Within HSE, rhombohedral Sb10Se3 (R-3m) is found to have a calculated energy band gap of 0.00 eV.
Within HSE, monoclinic ordered Mg0.4Cd0.6Te0.2S0.8 (Cm) is found to have a calculated energy band gap of 1.84 eV.
Na2CuP (Cmcm) was studied in G0W0 with spin-orbit coupling, where its calculated energy band gap equals 1.08 eV.
Cu2ZnGeTe2S2 (C2) was studied in HSE, where its calculated energy band gap equals 1.10 eV.
Mg2ZnS3 (Cc) was studied in G0W0 with spin-orbit coupling, where its calculated energy band gap equals 4.82 eV.
HfGeO4 (I41/a) was studied in r²SCAN, where its calculated energy band gap equals 4.92 eV.
Within r2SCANh, ilmenite-type ZnGeO3 (R-3) is found to have a calculated energy band gap of 4.27 eV.
Within HSE, β-Zn2V2O7 is found to have a calculated energy band gap of 3.58 eV.
Within HSE, tetragonal Ca2TiO4 (P4122) is found to have a calculated energy band gap of 4.93 eV.
Within HSE, wurtzite-stannite Cu2ZnGeS4 (Pmn21) is found to have a calculated energy band gap of 1.83 eV. Measurements on it find a band gap of 2.04 eV (orthorhombic).
orthorhombic Ba2CaRh (Immm) was studied in r2SCAN+rVV10, where its calculated energy band gap equals 0.00 eV.
rhombohedral KRuF6 (R-3m) was studied in HSE, where its calculated energy band gap equals 3.91 eV.
Within HSE, rhombohedral NaYSe2 (R-3m) is found to have a calculated energy band gap of 2.72 eV.
Within G0W0 with spin-orbit coupling, orthorhombic GaAlO3 (Pna21) is found to have a calculated energy band gap of 6.47 eV. As measured, GaAlO3 (alloy, R-3c) has a band gap of 6.45 eV (film, XPS energy-loss onset).
Within r²SCAN, hexagonal MoRu7 (P-6m2) is found to have a calculated energy band gap of 0.00 eV.
Within r2SCAN+rVV10, triclinic PtSi3P2 (P1) is found to have a calculated energy band gap of 0.70 eV.
Cu2ZnSnSeS3 (Cm) was studied in HSE, where its calculated energy band gap equals 1.00 eV.
orthorhombic CaCd2O3 (Cmcm) was studied in HSE, where its calculated energy band gap equals 1.90 eV.
trigonal Ca4As2O9 (P-3c1) was studied in r²SCAN, where its calculated energy band gap equals 4.00 eV.
Within r²SCAN, tetragonal Ti4ZnBi2 (I4/mcm) is found to have a calculated energy band gap of 0.00 eV.
Within HSE, monoclinic CaMg5O6 (C2/m) is found to have a calculated energy band gap of 6.15 eV.
orthorhombic KCu2TaS4 (Ama2) was studied in HSE, where its calculated energy band gap equals 3.04 eV.
monoclinic AgZnInSe3 (Cm) was studied in r²SCAN, where its calculated energy band gap equals 0.36 eV.
Within r²SCAN, NaCa2OsO6 (P21/c) is found to have a calculated energy band gap of 0.00 eV.